Simulation summary

formula, symmetry, system, method, remark, result, experimental value
tetragonal Pb2NiN2, "I4/mmm, no. 139", -, DFT (LDA), doubtful: it includes the strain energy of another functional's geometry, ΔH_f 0.5 eV atom⁻¹, -
rhombohedral Mo3Sb2, "R-3m, no. 166", at 6 GPa, DFT-r2SCAN, -, electronic density of states near the Fermi level (within about 0.2 eV) 0.662 states/eV per atom, -
monoclinic Cu2NiSn, "Pm, no. 6", -, rSCAN, -, mean atomic volume 13 Å3/atom, Cu2NiSn (Fm-3m): volume 13.26 Å³/atom (diffraction)
In4Ga2Se5S, -, "sheet, -0.75% biaxial strain in its plane", PBE+D3, doubtful, electron affinity 3.9 eV, -